Simulation summary

With PBEsol, we obtain for the neutral Ag_In defect in cubic double perovskite cesium silver indium bromide (40-atom cell, from the pure elements) (remark: doubtful) a formation energy E_f of 2.34 eV.
Experiment gives bulk CuInS2 (chalcopyrite, I-42d) a band gap of 1.5 eV (298 K). With PBEsol, we obtain for chalcopyrite copper indium sulfide(110) in I-42d (7.9 Å film) a calculated band gap of 0.65 eV.
Experiment gives CdO (Fm-3m) a volume of 12.94 Å³/atom (diffraction). Calculations on monteponite (cadmium oxide) with PBE+D3 yield a volume per atom of 13.6 Å³ per atom.
Calculations on orthorhombic tungsten molybdenum nitride WMoN2(110) in Pmm2 (5.0 Å film) with PBEsol yield a specific surface energy of 2.12 J/m^2.
With WC, we obtain for rocksalt tin arsenide a mean density of states in a window of roughly ±0.2 eV centred on EF of 0.315 states/eV per atom and a mean Fermi speed of 15.04 10⁵ m/s.
In experiments on the (10-10) surface of ZnO (P63mc), the ionisation energy is 7.82 eV ((10-10) face). With PBE+D3, we obtain for a (10-10)-oriented surface of zincite (zinc oxide) (5.7 Å film) a VBM depth below vacuum of 5.86 eV.
Calculations on monoclinic SnGe2SiO8 in Pm with optB88-vdW (remark: doubtful: it includes the strain energy of another functional's geometry) yield a ΔHf of -1.86 eV atom⁻¹.
Calculations on hexagonal titanium gallium arsenide Ti2GaAs3 in P-6m2 with PBE yield a unit-cell parameter a of 3.614 angstrom and a lattice parameter c of 10.43 angstrom.